DFT results

Task: estimate the HSE06 fit to orders, Monte Carlo result for MnNH·NH3 (space group P2_1/c) (transition: Néel).
Answer: antiferromagnetic ordering temperature T_N by HSE06 total-energy mapping 955 K

When VFeO3 (corundum, R-3c) is measured, the Néel temperature is 446 K.
Task: estimate the HSE06 fit to orders, Monte Carlo result for VFeO3 (space group R3c) (transition: Néel).
Answer: antiferromagnetic ordering temperature T_N by HSE06 total-energy mapping 407 K

Q: What does HSE06 fit to orders, Monte Carlo give for UCr2O6 (space group P-31m) (transition: Néel)?
A: The antiferromagnetic ordering temperature T_N by HSE06 total-energy mapping is 89 K.

Q: What does HSE06 fit to orders, Monte Carlo give for Mn2ZnAs2 (space group Ibam) (remark: classical, and 659 K with the quantum factor)?
A: The antiferromagnetic ordering temperature T_N by HSE06 total-energy mapping is 471 K.

Task: estimate the HSE06 fit to orders, Monte Carlo result for CrSi2O5 (space group C2/m) (transition: Néel).
Answer: antiferromagnetic ordering temperature T_N by HSE06 total-energy mapping 123 K

Q: What does HSE06 fit to orders, Monte Carlo give for Mn2BeLi5N3S (space group Pc) (transition: Néel)?
A: The antiferromagnetic ordering temperature T_N by HSE06 total-energy mapping is 1040 K.

Measurements on SrMn2As2 (P-3m1) find a Néel temperature of 120 K (by heat capacity, on a single crystal).
Q: What does HSE06 fit to orders, Monte Carlo give for SrMn2As2 (space group I4/mmm) (remark: classical, and 983 K with the quantum factor)?
A: The antiferromagnetic ordering temperature T_N by HSE06 total-energy mapping is 687 K.

In experiments on CuSiO3 (Pmma), the Néel temperature is 7.9 K (by specific heat and susceptibility, on a powder).
Task: estimate the HSE06 fit to orders, Monte Carlo result for CuSiO3 (space group Pnma) (transition: Néel).
Answer: antiferromagnetic ordering temperature T_N by HSE06 total-energy mapping 24 K

Task: estimate the HSE06 fit to orders, Monte Carlo result for CaRu2O6 (space group Pnma) (couplings: orders-hse06, transition: Néel, kelvin: 300) (remark: classical, and 509 K with the quantum factor).
Answer: antiferromagnetic ordering temperature T_N by HSE06 total-energy mapping 305 K

Q: What does HSE06 fit to orders, Monte Carlo give for OsFeO4 (space group Pnc2) (remark: classical, and 1140 K with the quantum factor)?
A: The antiferromagnetic ordering temperature T_N by HSE06 total-energy mapping is 735 K.

Q: What does HSE06 fit to orders, Monte Carlo give for FeAgRbF6 (space group Pnma) (couplings: orders-hse06, transition: Néel, kelvin: 300) (remark: classical, and 684 K with the quantum factor)?
A: The antiferromagnetic ordering temperature T_N by HSE06 total-energy mapping is 295 K.

Task: estimate the HSE06 fit to orders, Monte Carlo result for Cu2NiO3 (space group C2/m) (remark: classical, and 643 K with the quantum factor).
Answer: antiferromagnetic ordering temperature T_N by HSE06 total-energy mapping 239 K

Q: What does HSE06 fit to orders, Monte Carlo give for MoLaO3 (space group Pnma) (transition: Néel)?
A: The antiferromagnetic ordering temperature T_N by HSE06 total-energy mapping is 396 K.

In experiments on CrSe (P63/mmc), the Néel temperature is 280 K.
Q: What does HSE06 fit to orders, Monte Carlo give for CrSe (space group I4/mmm) (transition: Néel)?
A: The antiferromagnetic ordering temperature T_N by HSE06 total-energy mapping is 736 K.

In experiments on NiS (P63/mmc), the Néel temperature is 263 K (B8_1 (NiAs type), quenched from 700 K, neutron diffraction).
Task: estimate the HSE06 fit to orders, Monte Carlo result for alpha-NiS (space group P6_3/mmc) (transition: Néel).
Answer: antiferromagnetic ordering temperature T_N by HSE06 total-energy mapping 756 K

Q: What does HSE06 fit to orders, Monte Carlo give for ReNbBiO6 (space group Pc) (transition: Néel)?
A: The antiferromagnetic ordering temperature T_N by HSE06 total-energy mapping is 210 K.